According to GW (G0W0@r2SCAN), AlAg2BS4 in #82 has a theoretical minimum direct band gap of 3.434 eV.
According to PBE0, Ca3SeTe2 in #164 has a theoretical minimum direct band gap of 3.966 eV.
According to hybrid DFT (HSE06), Sn3Pb5O12 in P1 (+0.5% biaxial strain in the (001) plane) has a theoretical minimum direct band gap of 1.798 eV.
At the DFT (r2SCAN) level, lithium tetraselenophosphate in #31 (at a pressure of 6 GPa) (remark: doubtful: two programs disagree under PBEsol) shows a theoretical minimum direct band gap of 2.323 eV.
At the B1WC level, Na3IF2 in P-3m1 shows a theoretical minimum direct band gap of 2.197 eV.
At the TASK level, Sn2BaO3 in #15 (+0.75% [001]/[010] shear strain) shows a theoretical minimum direct band gap of 2.494 eV.
According to DD-PBE0, BiAuRb2 in #63 (at the lattice parameters of Rb2AgBi) has a theoretical minimum direct band gap of 1.459 eV.
According to hybrid DFT (HSE06), SrLiAs in #187 (at the lattice parameters of LiSrP) has a theoretical minimum direct band gap of 1.633 eV.
At the DFT-PBEsol level, Au2CaGeS2Se2 in #5 shows a theoretical minimum direct band gap of 0.958 eV.
At the DD-RSH-CAM level, CdZnSSe in Cm shows a theoretical minimum direct band gap of 2.553 eV. In experiments on Cd0.5Zn0.5S0.5Se0.5 (wurtzite, P63mc), the band gap is 2.43 eV (film, 300 K, optical transmission).
According to optB88-vdW, Cd4Se3Te in #8 has a theoretical minimum direct band gap of 0.207 eV.
At the evGW@r2SCAN level, In3GaP2Sb2 in C2 (+1% biaxial strain in the (100) plane) shows a theoretical minimum direct band gap of 0.830 eV.